DFT results

* CsKAgScCl6 [F-43m], substitutional Hg impurity at the Ag site, sublattice concentration 1/4: PBEsol theoretical largest energy gap near the Fermi level 1.337 eV, theoretical highest occupied to lowest unoccupied eigenvalue gap 0.000 eV
* zinc blende hafnium monocarbide [F-43m], (110)-oriented surface, film thickness 5.3 Å: r²SCAN work function 3.34 eV [measured: HfC (Fm-3m): work function = 3.4 eV]
* Ta3Nb3As5P [Cm]: PBEsol ΔH_mix relative to TaNbP2 (Cm) and TaNbAs2 (Cm) 4.406 meV atom⁻¹
* Li2PbGeS4 [I-42m]: r²SCAN lattice parameter along the a axis 6.517 Å, lattice constant c 7.863 Å [measured: a = 6.522, c = 7.76 Å]
* InAlN2 [P3m1], neutral N monovacancy (next to 3 Al and 1 In), +1.5% biaxial epitaxial strain on (0001) (ordered-phase indexing), 36-atom simulation cell: PBE (remark: doubtful) total spin magnetic moment of the cell 0.404 μB, maximum site-projected spin moment 0.009 μB
* ZrSnS4 [P2/m], sheet, 2 layers: HSE06 EA 6.15 eV
* Ga2TeSe [P63mc], sheet, 3L: LDA (remark: doubtful) EA 4.04 eV
* Ta3Mo3Al2C4 [P3m1], substitutional Nb impurity at the Mo site (site 3 of 3), 16.7% Nb-doped: PBE near-Fermi-level density of states (DOS, window half-width ≈ 0.4 eV) 0.399 states/eV per atom
* C14 Laves phase TaCo2, substitutional Al impurity at the Co site (site 2 of 2), sublattice concentration 1/24: PBE near-Fermi-level density of states (DOS, window half-width ≈ 0.4 eV) 1.398 states/eV per atom, degree of spin polarisation around EF -7.96 %, maximum site-projected spin moment 0.709 μB
* Sc2AlIn3N6 [C2/m]: LDA enthalpy of formation -0.97 eV atom⁻¹
* Sn3Si5 [Pm]: PBE theoretical E_gap 0.19 eV
* HfTiC2 [R-3m], neutral Hf monovacancy, 28-atom supercell, referenced to the pure elements: PBE formation energy 8.68 eV
* In2AlP3 [P3m1], substitutional Hg impurity at the In site (site 2 of 2), 25% Hg-doped: r²SCAN (remark: doubtful) theoretical largest energy gap near the Fermi level 0.688 eV
* NbMoN2 [P63/mmc], neutral Nb-on-Mo antisite, 32-atom simulation cell: PBE near-Fermi-level density of states (DOS, window half-width ≈ 0.4 eV) 0.299 states/eV per atom
* Ge (germanium) [P-3m1], neutral interstitial Ge, (0001) biaxial strain ε = +1.5%, 36-atom cell, relative to the pure elements: PBEsol formation energy 2.12 eV
* Hg2SSe [P3m1], (11-20)-oriented surface, film thickness 4.3 Å: PET-MAD-S 1.6 (machine-learned potential) specific surface energy 0.17 J/m^2
* Cu3Al2, (001) film, ~8 Å thick ({210} of the parent cubic lattice), outermost Al replaced by In: PBEsol theoretical E_gap 0.00 eV
* hcp strontium, (10-10)-oriented surface, film thickness 3.6 Å: r²SCAN specific surface energy 0.40 J/m^2
* Mg6P3Br2Cl [R32]: PBEsol bulk elastic modulus 48 GPa
* In2GaAs3 [I-4m2], (100)-oriented surface, film thickness 6.3 Å: PBEsol ionization energy 4.87 eV
* Mo4STe7 [P3m1]: rev-vdW-DF2 lattice parameter along the a axis 3.486 Å, lattice constant c 27.70 Å
* CsKTeCl6 [F-43m]: PBE max. Γ phonon freq. (computed cell) 275.8 cm-1, hole eff. mass (directional harmonic avg.) 2.463 m₀
* SiGe [R-3m], (11-20)-oriented surface, H-terminated 5.9 Å slab: LDA EA 3.43 eV
* BeGa2Ti3 [P-3m1]: PBE (remark: doubtful: it includes the strain energy of another functional's geometry) ΔH_mix relative to BeTi (Pm-3m) and GaTi (Pm-3m) 11.84 meV atom⁻¹
* SnGe2SiO8 [C2]: PBE average electron effective mass 0.55 m₀
* HfZrN2 [I41/amd], (101)-oriented surface, film thickness 8.1 Å: PBEsol theoretical E_gap 0.00 eV
* Hf2N2ClBr [R3m], sheet, 3L: r2SCAN+rVV10 (remark: doubtful) EA 4.16 eV
* CoAs (cobalt arsenide) [Pnma], (010)-oriented surface, film thickness 5.2 Å: PBE mean nearest-neighbour distance 2.270 Å, film thickness t from the outermost nuclear positions 3.595 Å, smallest interatomic separation 2.247 Å
* LaYNb2O8 [P2]: r²SCAN volumetric mass density 5.767 g/cm³, mean nearest-neighbour distance 1.982 Å, lattice parameter along the a axis 5.197 Å, b 5.575 Å, lattice constant c 5.410 Å, interaxial angle β in the conventional cell 95.85 °
* Sr2MgH6, (10-10) film, about 9 Å thick (on the ordered crystal's own axes), with Cl for the outermost H: PBEsol theoretical E_gap 2.10 eV
* rutile titania, (110)-oriented surface, film thickness 9.7 Å: PET-OMat-S (machine-learned potential) specific surface energy 0.71 J/m^2 [measured: TiO2 (rutile, P42/mnm): mean surface energy = 2.2 J/m² (calorimetry)]
* GaSe [P-6m2], sheet, 4 layers: PBE+D3(BJ) cleavage energy 0.30 J/m^2